[HSE06@PBE] α-germanium monotelluride (R3m, rhombohedral), -0.75% equibiaxial strain in (0001): theoretical minimum vertical band gap = 0.749 eV
[DFT-LDA] In2Hf2O7 (C2/m, monoclinic): theoretical minimum vertical band gap = 2.427 eV
[r²SCAN] rocksalt strontium monotelluride (Fm-3m, cubic), under biaxial strain of -3.6% in the (111) plane, other dimensions fixed: theoretical minimum vertical band gap = 2.570 eV; vs lab value: unstrained SrTe (Fm-3m): smallest direct gap 3.6 eV (optical spectroscopy)
[GGA-PBEsol] InCu7O4 (C2/m, monoclinic): theoretical minimum vertical band gap = 0.496 eV
[LAK] SnSi3 (Fmm2, orthorhombic): theoretical minimum vertical band gap = 0.758 eV
[GW (G0W0@PBE)] cubic perovskite YAlO3 (Pm-3m), at 5 GPa: theoretical minimum vertical band gap = 5.304 eV
[r²SCAN] MgCdZn2O4 (Pmm2), -3% biaxial strain in the (100) plane, other dimensions held: theoretical minimum vertical band gap = 1.380 eV
[GGA-PBE] TiSiC2 (R3m, rhombohedral), fixed HfSiC2 cell: theoretical minimum vertical band gap = 1.334 eV